Computed values

Within HSE06, La6LuScO2 (Fm-3m) (+1% biaxial strain in the (001) plane, other dimensions held) (remark: without LO-TO splitting) is found to have a highest phonon wavenumber at q = 0 (without LO–TO splitting) of 284 cm^-1.

Experiment gives ZrO2 (tetragonal, P42/nmc) a smallest direct gap of 5.87 eV (film, nanostructure, 5 nm layers in Al2O3 nanolaminate, Al2O3 absorption subtracted, optical transmission and reflection). t-ZrO2 was studied in LDA (VWN), where its calculated minimum direct energy gap equals 4.052 eV.

Within PBEsol, AlBN2 (R3m) (+1.5% uniaxial strain along [0001]) is found to have an E_strained − E_unstrained of 3.642 meV per atom and an axial stress under uniaxial loading (tensile positive) of 9.596 GPa.

CuAgCdGeS3Se (P1) was studied in r2SCAN, where its average volume per atom equals 22 Å^3/atom.

In experiments on ScSi2 (P6/mmm), the volume is 15.02 Å³/atom (diffraction). ScSi2 (P21/m) was studied in LDA, where its average volume per atom equals 16 Å^3/atom.

Mg3Ti2 (R-3m) (on the lattice of Mg3Hf2) was studied in r2SCAN (remark: without LO-TO splitting), where its highest phonon wavenumber at q = 0 (without LO–TO splitting) equals 281 cm^-1.

Within HSE06, HfSn3O8 (C2/m) is found to have a calculated Eg of 3.8 eV.

Zr3TaC (Pm-3m) (on the lattice of Ti3TaC) was studied in TM, where its average DOS within approximately ±0.2 eV of the Fermi level equals 0.697 states/eV per atom.

Within PBEsol, NbHfCN (I-4m2) is found to have an elastic stiffness constant C33 of 580.0 GPa, an elastic stiffness constant C44 of 157.3 GPa, a Poisson's ratio (Voigt–Reuss–Hill average) of 0.222, an aggregate compressional wave velocity VP of 7.057 km s⁻¹, a S-wave velocity of the polycrystalline material of 4.218 km s⁻¹ and a Debye temperature ΘD from the average sound velocity of 619.1 K.

Within rVV10, O1-NiO2 (P-3m1) (+3% shear strain between [11-20] and [0001]) (remark: doubtful: it relaxed to a cell whose proportions differ from the given one's by over 8%; without LO-TO splitting) is found to have a highest phonon wavenumber at q = 0 (without LO–TO splitting) of 617 cm^-1.

Measurements on TiSe2 (P-3m1) find a volume of 21.80 Å³/atom (diffraction). Within rVV10, 1T-TiSe2 (P-3m1) is found to have an average volume per atom of 22 Å^3/atom.

Al2BPAs2 (P3m1) (+0.5% biaxial strain in the (0001) plane) was studied in PBEsol on HSE06 bands + SOC, where its isotropic average of the electron mobility at T = 300 K equals 693.4 cm² V⁻¹ s⁻¹, its mean mobility of electrons parallel to the strained plane at T = 300 K equals 916.9 cm² V⁻¹ s⁻¹, its μe at 300 K (⊥ strained plane) equals 246.3 cm² V⁻¹ s⁻¹, its hole mobility at 300 K averaged over x, y and z equals 339.8 cm² V⁻¹ s⁻¹, its in-plane averaged hole mobility μh (strained plane, T = 300 K) equals 436.0 cm² V⁻¹ s⁻¹ and its p-type carrier mobility at 300 K, perpendicular to the plane of applied strain equals 147.2 cm² V⁻¹ s⁻¹.

Within HISS, Ta2Ru3IrAl2 (P4mm) is found to have a calculated Eg of 0.0 eV.

Al4BAs5 (R3m) was studied in PBEsol, where its ΔEf equals -0.2 eV/atom.

YTiNb2Ge2 (P4mm) was studied in SCAN, where its average DOS within approximately ±0.2 eV of the Fermi level equals 0.782 states/eV per atom.

Ta2Nb2AsN3 (Pmm2) (-1.6% biaxial strain in the (001) plane) was studied in BEEF-vdW, where its average DOS within approximately ±0.2 eV of the Fermi level equals 0.182 states/eV per atom, its E_strained − E_unstrained equals 11.50 meV per atom and its direction-averaged in-plane stress σip (positive for tension) equals -8.960 GPa.

BaSrCu3O5 (Amm2) (-3% biaxial strain in the (001) plane) was studied in MACE-MPA-0 (machine-learned potential) (remark: without LO-TO splitting), where its highest phonon wavenumber at q = 0 (without LO–TO splitting) equals 547 cm^-1.

PdNi2Al (P4/mmm) (at 5 GPa) was studied in PBEsol, where its average DOS within approximately ±0.2 eV of the Fermi level equals 0.881 states/eV per atom, its average Fermi velocity equals 2.639 10⁵ m/s, its spin polarisation of the electronic states near the Fermi level equals -34.99 % and its maximum local spin moment equals 0.294 μB.

Experimentally, unstrained PdCoO2 (delafossite, R-3m) has a highest zone-centre phonon of 730 cm⁻¹ (single crystal). Within r2SCAN, delafossite PdCoO2 (R-3m) (+1.6% biaxial strain in the (10-10) plane) (remark: without LO-TO splitting) is found to have a highest phonon wavenumber at q = 0 (without LO–TO splitting) of 682 cm^-1.

Within PBEsol, GaAl5N5P (P3m1) (+3% biaxial strain in the (0001) plane) is found to have a lattice parameter a of 3.306 Å, a unit-cell edge length c of 15.49 Å, a mass per unit volume of 3.461 g cm⁻³, a mean nearest-neighbor separation of 1.949 Å, a minimum first-shell coordination distance d_min of P of 2.207 Å and a maximum first-shell bond length around phosphorus of 2.392 Å.

Zn3PBrI2 (Pm) was studied in MACE-MPA-0+D3(BJ) (machine-learned potential), where its bulk modulus B equals 32 GPa.

CsZnBiF6 (P312) (-1.5% biaxial strain in the (10-10) plane) was studied in PBEsol (remark: without LO-TO splitting), where its highest phonon wavenumber at q = 0 (without LO–TO splitting) equals 429 cm^-1.

Within PBEsol, YScNb2Ge2 (P4mm) (remark: doubtful: the cell is unstable against strain in DFT) is found to have an elastic stiffness constant C11 of 111.9 GPa, an elastic stiffness constant C12 of 157.7 GPa, an elastic stiffness constant C13 of 70.65 GPa, an elastic stiffness constant C33 of 207.6 GPa and an elastic stiffness constant C44 of 62.79 GPa.

RbCuC2 (P42/mmc) was studied in PBEsol, where its ΔEf equals 0.4 eV/atom.

Within HSE06, PdAu2In (F-43m) is found to have a wavenumber of the lowest-lying optical phonon at the Brillouin zone centre (negative if imaginary) of 94.11 cm^-1.

Within PBEsol+DMFT, Sc2FeRu (P4/mmm) is found to have a maximum long-time d-shell magnetic moment in the paramagnetic phase of 1.105 μB, a highest instantaneous on-site magnetic moment of the d electrons of 1.954 μB and a quasiparticle mass enhancement of 1.885.

Within HSE06, ordered InAs0.8Sb0.2 (R3m) (-0.75% uniaxial strain along [11-20]) is found to have a calculated Eg of 0.0 eV.

Within HSE03, Zr2AlB6 (R-3m) is found to have an average DOS within approximately ±0.4 eV of the Fermi level of 0.140 states/eV per atom.

SnTaF6 (Fm-3m) was studied in r2SCAN (remark: without LO-TO splitting), where its highest phonon wavenumber at q = 0 (without LO–TO splitting) equals 493 cm^-1.

Experimentally, CsPbBr3 (Pnma) has a volume of 39.83 Å³/atom (diffraction). CsPbBr3 (Cmcm) was studied in SOGGA, where its average volume per atom equals 37 Å^3/atom.

ordered AgIn0.5Ga0.5Se2 (I-4) was studied in HSE06 (remark: without LO-TO splitting), where its highest phonon wavenumber at q = 0 (without LO–TO splitting) equals 237 cm^-1.

ordered Sc0.5Al0.5N (P-3m1) was studied in r2SCAN (remark: without LO-TO splitting), where its highest phonon wavenumber at q = 0 (without LO–TO splitting) equals 772 cm^-1.